## VSe₂, freestanding sheet
PW91 results
remark: doubtful
work function: 5.19 eV

## (100)-oriented Al₄RuOs surface (C2/m), 4.2 Å film
GGA-PBEsol results
work function: 3.42 eV

## (112̄0)-oriented MoTiC₂ surface (R3̄m), 9.1 Å film
WC results
work function: 3.93 eV

## Fe3MnPtNi (P4mm), (110) surface, 3.6 Å film
BLYP results
work function: 4.08 eV

## (111)-oriented fcc Au surface, 21.6 Å film
GGA-PBE results
work function: 5.18 eV
experiment: work function 5.26 eV (fcc, single crystal, (111) face)

## (110)-oriented TaTiGe₂Si₂ surface (F222), 8.5 Å film
GGA-PBEsol results
work function: 4.26 eV

## (001)-oriented Ti₃CN₂ surface (Immm), 4.5 Å film
r²SCAN results
work function: 3.05 eV

## (100)-oriented NiCoSi₄ surface (C2/m), 6.2 Å film
GGA-PBEsol results
work function: 5.04 eV

## (0001)-oriented ω-Zr surface (P6/mmm), 14.5 Å film
LDA results
work function: 3.71 eV
experiment: Zr (P63/mmc): work function 4.05 eV (thermionic)

## (111)-oriented Pd surface (Fm3̄m), 6.7 Å film
GGA-PBEsol results
work function: 5.40 eV
experiment: work function 5.55 eV ((111) face)

## Y₂C₂IBr, Cl_Br in a sheet, 1 in 4
GGA-PBE results
remark: doubtful
work function: 4.57 eV

## (100)-oriented Al₆Ag surface (C2/m), 4.3 Å film
GGA-PBE results
work function: 4.40 eV